DFT results

Calculations on hexagonal MoTi2NbS8 [#187] (uniaxial [11-20] strain of +0.8%) with GFN1-xTB (tight binding) yield a volume of 17.0 Å³/atom.

With PBE, we obtain for tetragonal Ga8CoDy2 [#123] a volume of 18.2 Å³/atom.

With PBEsol, we obtain for orthorhombic Zr2PbBaO6 [#38] (P = 12 GPa) a volume of 13.6 Å³/atom.

When ZrC (Fm-3m) is measured, the volume is 12.98 Å³/atom (298 K, diffraction). With SevenNet-0+D3(BJ) (machine-learned potential), we obtain for hexagonal zirconium(IV) carbide (ZrC) [#186] a volume of 16.2 Å³/atom.

Calculations on trigonal TiZrHfSe6 [#156] with PBE yield a volume of 21.6 Å³/atom.

With SevenNet-0 (machine-learned potential), we obtain for EuNi2As2 [I4/mmm] a volume of 17.1 Å³/atom.

When HfO2 (P21/c) is measured, the volume is 11.53 Å³/atom (diffraction). With CHGNet 0.3.0 (machine-learned potential), we obtain for rutile HfO2 [P42/mnm] a volume of 12.7 Å³/atom.

Calculations on trigonal ordered W0.25Mo0.75N [#156] (-0.8% equibiaxial strain in (0001)) with LDA yield a volume of 9.6 Å³/atom.

With SevenNet-l3i5 (machine-learned potential), we obtain for trigonal tin monocarbide (SnC) [#156] a volume of 16.4 Å³/atom.

Experimentally, BiI3 (P-3) has a volume of 41.94 Å³/atom (diffraction). With PBE+D3(BJ), we obtain for trigonal bismuth(III) iodide (BiI3) [#147] a volume of 45.1 Å³/atom.

In experiments on Pb2Pd (I4/mcm), the volume is 22.95 Å³/atom (diffraction). With rev-vdW-DF2, we obtain for Pb2Pd [I4/mmm] a volume of 24.5 Å³/atom.

With PBEsol, we obtain for trigonal ordered CdS0.5Te0.5 [#156] (-0.75% equibiaxial strain in (0001)) a volume of 28.8 Å³/atom.

Calculations on monoclinic Sn4GeSi7 [#8] with LDA yield a volume of 23.8 Å³/atom.

Calculations on tetragonal CoMnLi2As2 [#115] (-1.2% equibiaxial strain in (001)) with MACE-MPA-0 (machine-learned potential) yield a volume of 14.8 Å³/atom.

Calculations on cubic ordered Cd0.25Zn0.75Se [#215] with SevenNet-0 (machine-learned potential) yield a volume of 25.1 Å³/atom.

Experiment gives HFeO2 (Cmc21) a volume of 9.31 Å³/atom (diffraction). With PBE, we obtain for HFeO2 [P-1] a volume of 8.9 Å³/atom.

With PBEsol, we obtain for trigonal ScGaIn2Sb4 [#156] a volume of 33.3 Å³/atom.

With PBE+U, we obtain for triclinic KS2VO7 [#1] a volume of 15.0 Å³/atom.

Experimentally, Pd (Fm-3m) has a volume of 14.71 Å³/atom (diffraction). Calculations on Pd [Fm-3m] with SevenNet-0 (machine-learned potential) yield a volume of 15.5 Å³/atom.

Calculations on orthorhombic AlCoTa [#65] (P = 1.5 GPa) with PBE yield a volume of 14.2 Å³/atom.

Measurements on unstrained SiC (F-43m) find a volume of 10.35 Å³/atom (diffraction). With GFN1-xTB (tight binding), we obtain for zinc-blende carborundum (uniaxial [001] strain of +2.4%) a volume of 11.4 Å³/atom.

With PBEsol, we obtain for rhombohedral GaZn2CuSe4 [#160] (+2% equibiaxial strain in (0001)) a volume of 22.9 Å³/atom.

Calculations on cubic CuLuK2I6 [#225] with PBEsol yield a volume of 37.5 Å³/atom.

Calculations on orthorhombic CoCrMn2 [#25] with LDA yield a volume of 10.1 Å³/atom.

With PET-MAD-S 1.6 (machine-learned potential), we obtain for tetragonal CuZrSi2 [#129] (-3% equibiaxial strain in (001)) a volume of 15.0 Å³/atom.

With PET-OMAD-S (machine-learned potential), we obtain for cubic PtMg2Li [#225] (+0.5% equibiaxial strain in (001)) a volume of 16.1 Å³/atom.

With RPBE, we obtain for rhombohedral ordered Sc0.5In0.5N [#166] (uniaxial [0001] strain of -4.5%) a volume of 12.2 Å³/atom.

In the lab, unstrained FeSe (P4/nmm) shows a volume of 19.66 Å³/atom (295 K, diffraction). With optB88-vdW, we obtain for tetragonal iron monoselenide (FeSe) [#129] (uniaxial [110] strain of +3%) (remark: doubtful) a volume of 18.3 Å³/atom.

With SevenNet-l3i5 (machine-learned potential), we obtain for hexagonal BiAgO2 [#194] a volume of 19.0 Å³/atom.

In the lab, unstrained ZrO2 (P21/c) shows a volume of 11.74 Å³/atom (diffraction). Calculations on rutile-type zirconium(IV) oxide [#136] (+1.2% equibiaxial strain in (001)) with PBEsol yield a volume of 12.9 Å³/atom.

With PBEsol, we obtain for monoclinic Al2Ga5InP8 [#8] a volume of 20.8 Å³/atom.

Calculations on trigonal AlGaCu2O4 [#164] (uniaxial [0001] strain of -1%) with PBEsol yield a volume of 10.4 Å³/atom.